DFT results

1. orthorhombic Sc4S3O4 (Amm2, No. 38): DFT (r2SCAN) volume per atom 14.1 Å^3/atom
2. cubic Ti3Ru (Fm-3m, No. 225): hybrid DFT (HSE06) calculated band gap 0.00 eV
3. monoclinic MgZnPb2Br8 (C2/m, No. 12), -1.5% [010] uniaxial strain: r2SCAN+D3(BJ) a 12.59 Å, lattice parameter b 7.864 Å, c-axis lattice parameter 9.440 Å, density ρ 5.215 g/cm³, average nearest-neighbor distance 2.724 Å, d_min(Mg–first shell) 2.701 Å
4. Hf2SnS2Se4 (P3m1), -1.5% biaxial strain in the (0001) plane: HISS calculated band gap 1.17 eV
5. monoclinic SrZrSi2O7 (C2, No. 5): rigid-ion Morse (force field) lowest optical phonon frequency at Γ (imaginary shown as negative) 38.54 cm-1
6. tetragonal LaAs2O4I (P4/mmm, No. 123): DFT (r2SCAN) E_f -1.66 eV per atom
7. tetragonal MgZnTe2 (I-42d, No. 122): hybrid DFT (HSE06) volume per atom 31.3 Å^3/atom
8. orthorhombic Au2AgCu (Cmmm, No. 65): DFT (PBEsol) bulk elastic modulus 158 GPa
9. tetragonal ZrWCoSi2 (I-4m2, No. 119), (110)-plane biaxial strain: +1.5%: DFT (PBEsol) lowest optical phonon frequency at Γ (imaginary shown as negative) 100.2 cm-1
10. tetragonal BaSnN2 (P4/nmm, No. 129): DFT (PBEsol) E_f -0.33 eV per atom
11. hexagonal Sc3Pd2Al3Si (P-62m, No. 189): DFT (r2SCAN) density of states N(E) averaged over approximately EF ± 0.2 eV 0.373 states/eV per atom
12. CrB-type molybdenum monoboride, (001)-plane biaxial strain: +0.8%: DFT (PBEsol) density of states N(E) averaged over approximately EF ± 0.2 eV 0.465 states/eV per atom, ⟨vF⟩ 5.770 10⁵ m/s, E(ε) − E(0) 2.516 meV per atom, average in-plane stress (σxx + σyy)/2 (tensile > 0) 4.831 GPa
13. half-Heusler TiPtGe, +2% [001] uniaxial strain: hybrid DFT (HSE06) calculated band gap 1.60 eV
14. monoclinic BaGeAs2O8 (C2/m, No. 12), (001)-plane biaxial strain: -1%: G0W0+BSE ground-state direct-exciton binding energy 0.752 eV, lowest dipole-allowed exciton energy 5.413 eV, n at 589 nm including e–h interaction 1.801
15. rhombohedral LiAlS2 (lithium aluminum disulfide) (R-3m, No. 166): DFT (r2SCAN) E_f -1.23 eV per atom
16. Al2BP3 (P3m1), at 1.5 GPa: DFT (r2SCAN) volume per atom 17.3 Å^3/atom
17. monoclinic AlBrI2 (Cm, No. 8): BEEF-vdW volume per atom 43.9 Å^3/atom
18. tetragonal TiTa2Al4 (I4/mmm, No. 139): EAM (force field) polycrystalline shear modulus in the Voigt-Reuss-Hill approximation 21.92 GPa, modulus of elasticity (Hill average) 61.59 GPa, elastic constant C11 114.8 GPa, elastic constant C12 107.5 GPa, elastic constant C13 84.72 GPa, elastic constant C33 202.6 GPa
19. tetragonal MgZn3O4 (P-4m2, No. 115), (001)-plane biaxial strain: +2%: PET-OMat-S (machine-learned potential) E(ε) − E(0) 3.304 meV per atom, average in-plane stress (σxx + σyy)/2 (tensile > 0) 2.143 GPa
20. tetragonal V2CuSi (P4/mmm, No. 123), same cell size and shape as V2CuAl: DFT (r2SCAN) (remark: doubtful) ⟨vF⟩ 3.928 10⁵ m/s
21. orthorhombic Ba4Mg2PtAuSn4 (Imm2, No. 44): DFT (PBEsol) Debye characteristic temperature from elastic data 156.1 K
22. tetragonal CuZnHgBS4 (I-4, No. 82): DFT-LDA volume per atom 17.0 Å^3/atom
23. trigonal Zr2Ru (P-3m1, No. 164): hybrid DFT (HSE06) lowest optical phonon frequency at Γ (imaginary shown as negative) 91.83 cm-1
24. δ′-niobium(III) nitride, +1.5% [1-100] uniaxial strain: hybrid DFT (HSE06) calculated band gap 0.00 eV; vs experiment: unstrained NbN (δ, cubic, Fm-3m): band gap 0 eV (a metal, no gap)
25. orthorhombic In2Al2NP3 (Pmm2, No. 25), -1.5% [010] uniaxial strain: PET-OMAD-S (machine-learned potential) volume per atom 19.7 Å^3/atom
26. Si4GeSn3 (R3m), +2% biaxial strain in the (0001) plane: DFT (r2SCAN) (remark: without LO-TO splitting) highest optical phonon frequency at Γ 456 cm-1
27. orthorhombic InAlN2 (Pmc21, No. 26), (010)-plane biaxial strain: -1.6%: PBEsol on HSE06 bands + SOC μn (directional avg., T = 300 K) 671.0 cm2/V·s, mean μe in the strained plane at room temperature 622.8 cm2/V·s, μe at room temperature (⊥ strained plane) 767.2 cm2/V·s, direction-averaged hole drift mobility at room temperature 38.29 cm2/V·s, average hole mobility in the strained plane at room temperature 52.99 cm2/V·s, mobility of holes along the normal to the strained plane at room temperature 8.889 cm2/V·s
28. rhombohedral In4AlAs3Sb2 (R3m, No. 160), (0001)-plane biaxial strain: -0.75%: DFT (PBEsol) density of states N(E) averaged over approximately EF ± 0.2 eV 0.039 states/eV per atom, E(ε) − E(0) 1.091 meV per atom, average in-plane stress (σxx + σyy)/2 (tensile > 0) -0.796 GPa
29. orthorhombic RuIrGe2 (Pmc21, No. 26): DFT (r2SCAN) volume per atom 14.9 Å^3/atom
30. cubic Ba2IrPdO6 (Fm-3m, No. 225): HISS (remark: not the ground state) largest single-site spin moment (m_max) 1.614 μ_B
31. triclinic B5P2AsBiSb (P1, No. 1): DD-RSH-CAM+SOC calculated band gap 1.46 eV
32. orthorhombic SrO2 (strontium dioxide) (Cmcm, No. 63), uniaxial ε_[100] = -3%, ε⊥ = 0: DFT (r2SCAN) (remark: without LO-TO splitting) highest optical phonon frequency at Γ 898 cm-1; vs experiment: unstrained SrO2 (I4/mmm): highest zone-centre phonon 865 cm⁻¹ (powder, Raman)